As measured, TiZn2 (P63/mmc) has a volume of 15.19 Å³/atom (diffraction). With PET-OMAD-S (machine-learned potential), we obtain for TiZn2 (P-3m1) a V/N of 14.4 A^3/atom.
With DFT-PBEsol, we obtain for Ca$_{3}$Al$_{3}$Si$_{2}$TaO$_{14}$ (P321) a V/N of 11.8 A^3/atom.
Measurements on Si (Fd-3m) find a volume of 20.02 Å³/atom (298 K, diffraction). With DFT-PBEsol, we obtain for bct silicon (I4/mmm) a V/N of 21.2 A^3/atom.
Calculations on Ti3Ir2CoAl3 (P-62m) with DFT-PBEsol yield a V/N of 14.4 A^3/atom.
Calculations on Ge3As4 (Fd-3m) with r2SCAN+SOC yield a V/N of 22.3 A^3/atom.
Calculations on Ti$_{4}$N$_{5}$ (I4/m) with GFN1-xTB (tight binding) yield a V/N of 9.4 A^3/atom.
Calculations on MoAlB4 (P6/mmm) (-1.6% uniaxial strain along [1-100]) with DFT-r2SCAN yield a V/N of 8.5 A^3/atom.
With PET-OMat-S (machine-learned potential), we obtain for Cu$_{2}$Pt (Fd-3m) a V/N of 13.0 A^3/atom.